Simulation summary

## Pd4PtCu7 in P-3m1
r2SCAN results
shear modulus G: 65.5 GPa
Young's modulus: 175 GPa
Poisson's ratio: 0.34
ρ_calc: 11.2 g/cm3
B: 179 GPa
universal anisotropy: 1.0

## trigonal YMgPt₂Ga₂ in P3̄m1
r2SCAN results
shear modulus G: 38.4 GPa
Young's modulus: 103 GPa
Poisson's ratio: 0.35
ρ_calc: 9.79 g/cm3
B: 103 GPa
universal anisotropy: 0.71

## orthorhombic ScHf₂N₂ in Immm
r2SCAN results
shear modulus G: 113 GPa
Young's modulus: 281 GPa
Poisson's ratio: 0.24
ρ_calc: 10.2 g/cm3
B: 175 GPa
universal anisotropy: 0.52

## LaFeIrO6 in P312
r2SCAN+U results
shear modulus G: 48.6 GPa
Young's modulus: 131 GPa
Poisson's ratio: 0.34
ρ_calc: 6.66 g/cm3
B: 135 GPa
universal anisotropy: 0.87

## PdTeO4 in P21/c
r2SCAN results
shear modulus G: 71.4 GPa
Young's modulus: 187 GPa
Poisson's ratio: 0.31
ρ_calc: 6.82 g/cm3
B: 159 GPa
universal anisotropy: 2.2

## tetragonal La₄Mg in I4/mmm
r2SCAN results
shear modulus G: 19.0 GPa
Young's modulus: 46.2 GPa
Poisson's ratio: 0.22
ρ_calc: 5.38 g/cm3
B: 27.0 GPa
universal anisotropy: 1.5

## cubic WAl₆Ge in Pm3̄
r2SCAN results
shear modulus G: 100 GPa
Young's modulus: 237 GPa
Poisson's ratio: 0.19
ρ_calc: 5.57 g/cm3
B: 125 GPa
universal anisotropy: 0.04

## orthorhombic Ta₄W₃Ru in Pmmm
r2SCAN results
shear modulus G: 115 GPa
Young's modulus: 301 GPa
Poisson's ratio: 0.31
ρ_calc: 17.3 g/cm3
B: 264 GPa
universal anisotropy: 0.11

## FeIr5 in P2/m
r2SCAN results
shear modulus G: 193 GPa
Young's modulus: 485 GPa
Poisson's ratio: 0.26
ρ_calc: 20.2 g/cm3
B: 331 GPa
universal anisotropy: 0.36

## monoclinic Hf₃Pd₄As₄ in Pm
r2SCAN results
shear modulus G: 55.2 GPa
Young's modulus: 146 GPa
Poisson's ratio: 0.32
ρ_calc: 10.6 g/cm3
B: 135 GPa
universal anisotropy: 0.23

## tetragonal BaPd₂InSi in P4/nmm
r2SCAN results
shear modulus G: 19.3 GPa
Young's modulus: 53.6 GPa
Poisson's ratio: 0.39
ρ_calc: 7.46 g/cm3
B: 81.1 GPa
universal anisotropy: 1.9

## La5Al2Sn5 in C2/m
r2SCAN results
shear modulus G: 29.7 GPa
Young's modulus: 75.7 GPa
Poisson's ratio: 0.28
ρ_calc: 6.24 g/cm3
B: 54.5 GPa
universal anisotropy: 1.6

## tetragonal Ba₈Bi₅Se in I4̄
r2SCAN+rVV10 results
shear modulus G: 15.1 GPa
Young's modulus: 38.4 GPa
Poisson's ratio: 0.27
ρ_calc: 6.40 g/cm3
B: 28.2 GPa
universal anisotropy: 0.60

## monoclinic MnSn₂(BO₃)₂ in C2/m
r2SCAN+U+rVV10 results
shear modulus G: 19.5 GPa
Young's modulus: 49.7 GPa
Poisson's ratio: 0.27
ρ_calc: 4.71 g/cm3
B: 32.3 GPa
universal anisotropy: 2.6

## tetragonal Sc₂TiN₃ in I4/mmm
r2SCAN results
shear modulus G: 184 GPa
Young's modulus: 437 GPa
Poisson's ratio: 0.19
ρ_calc: 4.67 g/cm3
B: 235 GPa
universal anisotropy: 0.00

## orthorhombic Sc₂ZrCu₄Si₄ in Immm
r2SCAN results
shear modulus G: 93.8 GPa
Young's modulus: 230 GPa
Poisson's ratio: 0.22
ρ_calc: 5.58 g/cm3
B: 138 GPa
universal anisotropy: 0.10

## tetragonal CoPd₆Ag in P4/mmm
r2SCAN results
shear modulus G: 46.9 GPa
Young's modulus: 129 GPa
Poisson's ratio: 0.37
ρ_calc: 11.2 g/cm3
B: 166 GPa
universal anisotropy: 1.6

## VNCl4 in P-1
r2SCAN+U+rVV10 results
shear modulus G: 7.4 GPa
Young's modulus: 18.9 GPa
Poisson's ratio: 0.28
ρ_calc: 2.56 g/cm3
B: 12.6 GPa
universal anisotropy: 5.0

## YNiCu4 in P-6m2
r2SCAN results
shear modulus G: 54.5 GPa
Young's modulus: 144 GPa
Poisson's ratio: 0.32
ρ_calc: 7.83 g/cm3
B: 132 GPa
universal anisotropy: 0.06

## tetragonal CuSnAs₂ in I4̄2d
r2SCAN results
shear modulus G: 14.9 GPa
Young's modulus: 41.8 GPa
Poisson's ratio: 0.40
ρ_calc: 5.79 g/cm3
B: 68.1 GPa
universal anisotropy: 2.5

## tetragonal HfMnCo₂ in P4/mmm
r2SCAN results
shear modulus G: 98.2 GPa
Young's modulus: 246 GPa
Poisson's ratio: 0.25
ρ_calc: 10.6 g/cm3
B: 165 GPa
universal anisotropy: 0.14

## L21 CeCu₂In
r2SCAN results
shear modulus G: 37.7 GPa
Young's modulus: 97.7 GPa
Poisson's ratio: 0.30
ρ_calc: 8.28 g/cm3
B: 79.5 GPa
universal anisotropy: 0.07
measured: bulk modulus 97 GPa (295 K, powder X-ray diffraction under pressure)

## monoclinic Cs₈HfMo₆O₂₄ in C2/m
r2SCAN results
shear modulus G: 9.5 GPa
Young's modulus: 25.2 GPa
Poisson's ratio: 0.33
ρ_calc: 4.57 g/cm3
B: 24.1 GPa
universal anisotropy: 1.7

## Co2Mn3Ti(PO4)6 in P1
r2SCAN+U results
shear modulus G: 51.0 GPa
Young's modulus: 136 GPa
Poisson's ratio: 0.34
ρ_calc: 3.49 g/cm3
B: 137 GPa
universal anisotropy: 0.80

## triclinic BaSr₂CrF₈ in P1̄
r2SCAN+U results
shear modulus G: 25.2 GPa
Young's modulus: 64.6 GPa
Poisson's ratio: 0.28
ρ_calc: 4.34 g/cm3
B: 49.1 GPa
universal anisotropy: 0.23

## rhombohedral Sc₄Pt₂CuAu in R3̄m
r2SCAN results
shear modulus G: 39.9 GPa
Young's modulus: 108 GPa
Poisson's ratio: 0.36
ρ_calc: 9.61 g/cm3
B: 126 GPa
universal anisotropy: 0.22

## cubic TiTaNbIr in F4̄3m
r2SCAN results
shear modulus G: 87.8 GPa
Young's modulus: 233 GPa
Poisson's ratio: 0.33
ρ_calc: 13.2 g/cm3
B: 223 GPa
universal anisotropy: 0.13

## cubic Sr₃Pt₄Al₄ in I4̄3m
r2SCAN results
shear modulus G: 22.8 GPa
Young's modulus: 62.5 GPa
Poisson's ratio: 0.37
ρ_calc: 7.89 g/cm3
B: 82.5 GPa
universal anisotropy: 0.57

## hexagonal PrPdCd in P6̄2m
r2SCAN results
shear modulus G: 26.1 GPa
Young's modulus: 70.6 GPa
Poisson's ratio: 0.35
ρ_calc: 8.56 g/cm3
B: 80.9 GPa
universal anisotropy: 0.32

## monoclinic Y₄Mg₅Ni₂ in P2/m
r2SCAN results
shear modulus G: 17.2 GPa
Young's modulus: 45.7 GPa
Poisson's ratio: 0.33
ρ_calc: 3.67 g/cm3
B: 45.3 GPa
universal anisotropy: 1.2

## CsNdCdTe3 in Cmcm
r2SCAN+rVV10 results
shear modulus G: 13.0 GPa
Young's modulus: 32.2 GPa
Poisson's ratio: 0.24
ρ_calc: 5.58 g/cm3
B: 19.3 GPa
universal anisotropy: 1.4
measured: density 5.596 g/cm³ (orthorhombic, calculated from X-ray cell)

## rhombohedral MnCr₃Te₈ in R3̄m
r2SCAN+rVV10 results
shear modulus G: 11.9 GPa
Young's modulus: 31.9 GPa
Poisson's ratio: 0.34
ρ_calc: 6.38 g/cm3
B: 33.3 GPa
universal anisotropy: 2.4